In the lab, Ba2SnO4 (I4/mmm) shows a volume of 16.17 Å³/atom (diffraction).
Q: What does r2SCAN give for K2NiF4-type Ba2SnO4?
A: The cell volume per atom is 16.5 Å^3/atom.

Task: estimate the PET-MAD-S 1.6 (machine-learned potential) result for Mg2NH (#227).
Answer: cell volume per atom 11.0 Å^3/atom

Task: estimate the PET-OMat-S (machine-learned potential) result for VMnFeGa (#216).
Answer: cell volume per atom 12.0 Å^3/atom

Task: estimate the r2SCAN result for CuPd5AuSn (Amm2).
Answer: cell volume per atom 15.5 Å^3/atom

Task: estimate the PBEsol result for K3NaAu2As2 (Pm).
Answer: cell volume per atom 27.3 Å^3/atom

Q: What does PBEsol give for GaBSi4P2 (#82)?
A: The cell volume per atom is 17.4 Å^3/atom.

Task: estimate the r2SCAN result for Na2SnI3Cl (#38).
Answer: cell volume per atom 36.0 Å^3/atom

Task: estimate the PBEsol result for Hf5Zn (#123).
Answer: cell volume per atom 20.3 Å^3/atom